R8 germanium
functional: r2SCAN meta-GGA
average DOS within approximately ±0.2 eV of the Fermi level: 0.097 states/eV per atom

Pt3S2Se4 (space group P-3m1, no. 164), neutral selenium on the platinum site (SePt) (next to 3 S and 3 Se), 36-atom supercell, referenced to the pure elements
functional: PBE+D3(BJ)
E_form: 1.68 eV

LiTi2O4 (lithium titanium oxide) (space group I41/amd, no. 141), silver-for-lithium substitution (AgLi), 1/4 substitution
functional: MS2
average DOS within approximately ±0.4 eV of the Fermi level: 0.342 states/eV per atom

Zn2PBr (space group P3m1, no. 156)
functional: PBEsol+D3(BJ)
elastic modulus C44: 6.84 GPa
Poisson's ratio (Hill): 0.348

BiSb3Te6 (space group Cm), neutral Bi-on-Sb antisite (site 2 of 3), 30-atom cell, from the pure elements
functional: DFT-LDA
E_form: -0.17 eV

GaAlO3 (gallium aluminum oxide) (space group R-3, no. 148), (0001) surface, 8.8 Å thick film
functional: DFT (PBEsol)
ionisation energy: 6.66 eV

Mn4Pt5Ni7 (space group Cmm2)
functional: PET-OMat-S (machine-learned potential)
enthalpy of formation: -0.25 eV atom⁻¹

Cs2O (space group R-3m), (11-20) surface, 4.3 Å film
functional: DFT (PBE)
nearest-neighbor distance averaged over all atoms: 2.657 Å
film thickness t from the outermost nuclear positions: 2.705 Å
shortest interatomic distance: 2.657 Å

SnGeSeTe (space group R3m), neutral Ge-on-Te antisite, 28-atom cell, from the pure elements
functional: DFT (PBE)
remark: doubtful
E_form: 1.62 eV

marcasite-type iron diselenide (010) surface, 8.7 Å thick film
functional: HSEsol
remark: doubtful
calculated minimum vertical band gap: 1.048 eV

MnP-type platinum silicide, germanium-for-silicon substitution (GeSi), dopant: Ge, 25%
functional: DFT (PBEsol)
a-axis lattice constant: 5.629 Å
unit-cell parameter b: 3.619 Å
unit-cell edge length c: 5.977 Å
avg. dopant–NN distance (8 neighbors): 2.654 Å
per-atom volume change ΔV/V0: 2.233 %

wurtzite HgS (space group P63mc), (10-10) surface, 14.7 Å film
functional: Stillinger-Weber (force field)
γ_surf: 0.57 J/m2

TaSnSe4 (tantalum tin selenide) (space group P-3m1, no. 164), bismuth-for-tantalum substitution (BiTa), 1/4 substitution
functional: PET-OMAD-S (machine-learned potential)
remark: doubtful: it includes the strain energy of another functional's geometry
substitutional energy: 1.58 eV

tin dioxide, two-dimensional crystal
functional: HSE06 hybrid DFT
CBM depth below vacuum: 5.42 eV

Cd2Hg2S3Se (space group Pmm2, no. 25)
functional: PBEsol0
calculated E_gap: 1.29 eV

stishovite (silica), neutral silicon monovacancy (VSi), biaxial ε∥ = +1.5% on (001), 24 atoms/cell
functional: DFT (PBEsol)
remark: doubtful: the moment doesn't fit the electron count, so bands are partly filled on this k-mesh
total spin magnetic moment of the cell: 3 Bohr magnetons
maximum spin magnetic moment on a single atom: 0.426 Bohr magnetons

wurtzite tin carbide (11-20) surface, H-capped slab of thickness 3.5 Å
functional: HSE06@PBE
calculated minimum vertical band gap: 4.971 eV

α-tantalum hemicarbide
functional: DFT-LDA
average DOS within approximately ±0.2 eV of the Fermi level: 0.239 states/eV per atom
Fermi-surface average of vF: 4.304 10⁵ m/s

rock-salt lanthanum monoselenide
functional: r2SCAN meta-GGA
average DOS within approximately ±0.2 eV of the Fermi level: 0.596 states/eV per atom
Fermi-surface average of vF: 6.961 10⁵ m/s

B2 RuAl (space group Pm-3m), neutral Al-on-Ru antisite, 32-atom cell
functional: r2SCAN meta-GGA
mean radial displacement of the defect's first coordination shell (positive outward): 0.110 Å
largest host-atom relaxation distance: 0.110 Å

CoAl5 (space group P2/m), (001) surface, 13.0 Å film
functional: DFT (PBE)
average DOS within approximately ±0.2 eV of the Fermi level: 0.535 states/eV per atom

SiGe3N4O2 (space group P1, no. 1)
functional: DFT (PBE)
ρ: 4.045 g cm⁻³
nearest-neighbor distance averaged over all atoms: 1.747 Å
a-axis lattice constant: 5.106 Å
unit-cell parameter b: 5.477 Å
unit-cell edge length c: 5.482 Å
mean Si–neighbor distance (4 nearest neighbors): 1.718 Å

Li2CdSiO4 (space group Pmn21, no. 31)
functional: DFT (PBEsol)
V/N: 11.0 A^3/atom
experiment: Li2CdSiO4 (Pnma): volume 11.11 Å³/atom (diffraction)

Ga3Al2As2Sb3 (space group Cm, no. 8)
functional: MACE-MPA-0 (machine-learned potential)
enthalpy of formation: -0.24 eV atom⁻¹

Hf2GeSi3N8 (space group Pm, no. 6)
functional: DFT (PBEsol)
V/N: 12.6 A^3/atom

TaNbO5 (tantalum niobium oxide) (space group Pm, no. 6), tungsten-for-tantalum substitution (WTa), 1 in every 4, with +2.4% equibiaxial strain parallel to (001) in the ordered crystal's frame
functional: DFT (PBEsol)
remark: doubtful
substitutional energy: 2.85 eV

wurtzite MgTe (space group P63mc), neutral Mg vacancy, 36-atom cell
functional: DFT (PBE)
total spin magnetic moment of the cell: 2 Bohr magnetons
maximum spin magnetic moment on a single atom: 0.201 Bohr magnetons

TaMo2CrN4 (tantalum molybdenum chromium nitride) (space group P3m1, no. 156), neutral chromium monovacancy (VCr), cell size N_atoms = 32
functional: rev-vdW-DF2
remark: doubtful: the cells may be in different spin or electronic states, so their differences needn't come from the stated change
average DOS within approximately ±0.4 eV of the Fermi level: 0.311 states/eV per atom
electron spin polarization in an energy window around EF: 8.94 %
total spin magnetic moment of the cell: 2.366 Bohr magnetons
maximum spin magnetic moment on a single atom: 0.767 Bohr magnetons

zinc telluride (110) surface (space group F-43m, no. 216), 17.5 Å thick film
functional: DFT (PBE)
CBM depth below vacuum: 3.76 eV
experiment: ZnTe (cubic, F-43m): electron affinity 3.5 eV

Sc2InN3 (scandium indium nitride) (space group P-3m1, no. 164), (10-10) surface, 8.4 Å thick film
functional: DFT (PBEsol)
ionisation energy: 3.73 eV

intermetallic Li3Ag (110) surface (space group Fm-3m, no. 225), 4.5 Å thick film
functional: PET-OMat-S (machine-learned potential)
γ_surf: 0.53 J/m2

Si3CGe2 (11-20) surface (space group P3m1, no. 156), 5.5 Å thick film
functional: DFT (PBE)
vacuum work function: 4.79 eV